First-principles data

B3LYP gives Al3PAs2 [Imm2] a calculated smallest direct gap of 2.952 eV.

r2SCANh predicts that Y4Sb2Se3 [P-43m] has a calculated band gap of 0.59 eV.

DFT-r2SCAN predicts that NbTi3O8 [C2/m] has a shortest distance from Nb to another atom of 1.993 Å.

MACE-MPA-0 (machine-learned potential) gives trimanganese tellurate (Mn3TeO6) [R3] a volume of 12.4 Å³ per atom. Measurements on Mn3TeO6 (R-3) find a volume of 12.11 Å³/atom (293 K, diffraction).

SevenNet-0 (machine-learned potential) gives HfZrCo6B (hafnium zirconium cobalt boride) [P4mm] (remark: doubtful: it relaxed to a cell whose proportions differ from the given one's by over 8%) a shear modulus (Hill average) of 46.60 GPa, a Young's modulus (Hill average) of 128.9 GPa, an elastic constant C11 of 249.5 GPa, an elastic constant C12 of 143.8 GPa, an elastic constant C13 of 165.6 GPa and an elastic constant C33 of 210.0 GPa.

SevenNet-0 (machine-learned potential) gives ordered Sn0.25Si0.75O2 [C2] a shear modulus (Hill average) of 24.53 GPa and a Young's modulus (Hill average) of 43.42 GPa.

DFT-PBE predicts that RuCo2NiSi8 (ruthenium cobalt nickel silicide) [R3m] (+2.25% (0001) biaxial strain) has a density of states within about 0.4 eV of the Fermi level of 0.365 states/eV per atom and a mean in-plane stress, positive in tension of 5.481 GPa.

GFN1-xTB (tight binding) predicts that GaB3N2P2 [Pmm2] has a volume of 15.3 Å³ per atom.